{"compound": "alpha-titanium", "space_group": "P6_3/mmc", "method": "r2SCAN meta-GGA", "volume [Å³/atom]": 17.3, "experiment": "volume = 17.66 Å³/atom (diffraction)"}
{"compound": "Mg4CdZnO6", "space_group": "P2/m", "system": "at 12 gigapascals", "method": "SevenNet-0+D3(BJ) (machine-learned potential)", "volume [Å³/atom]": 9.5}
{"compound": "silica (SiO2)", "space_group": "C2", "system": "biaxial ε_∥ = -2%, (001) plane", "method": "non-SCC DFTB (tight binding)", "volume [Å³/atom]": 15.7, "experiment": "unstrained SiO2 (P3221): volume = 12.56 Å³/atom (diffraction)"}
{"compound": "RuNi", "space_group": "R-3m", "system": "biaxial ε_∥ = +0.8%, (0001) plane", "method": "PW91", "volume [Å³/atom]": 12.7}
{"compound": "NaLiBa6N2", "space_group": "P-6m2", "system": "+3% biaxial strain in the (0001) plane", "method": "MACE-MPA-0 (machine-learned potential)", "volume [Å³/atom]": 45.6}
{"compound": "TiOsTe", "space_group": "F-43m", "method": "r2SCAN meta-GGA", "volume [Å³/atom]": 19.1}
{"compound": "cubic titanium dioxide", "space_group": "Fm-3m", "method": "DFT-LDA", "volume [Å³/atom]": 8.9, "experiment": "TiO2 (P42/mnm): volume = 10.39 Å³/atom (300 K, diffraction)"}
{"compound": "TiMoN2", "space_group": "P3m1", "system": "biaxial ε_∥ = -3%, (0001) plane", "method": "PET-OMat-S (machine-learned potential)", "volume [Å³/atom]": 9.5}